[r2SCAN] Sn2Si5Ge7 in Cm, silicon-site aluminum (site 3 of 3), site fraction 1/10: a = 7.002 Å, unit cell dimension b = 28.43 Å, lattice parameter c = 4.030 Å, average nearest-neighbor distance at the 4-coordinate dopant site = 2.490 Å, relative change in volume per atom = 0.704 %
[r2SCAN+D3(BJ)] BiSbSe2Te in R3m: a = 4.174 Å, lattice parameter c = 29.67 Å; vs expt.: a = 4.16, c = 29.41 Å (powder XRD of crushed crystals)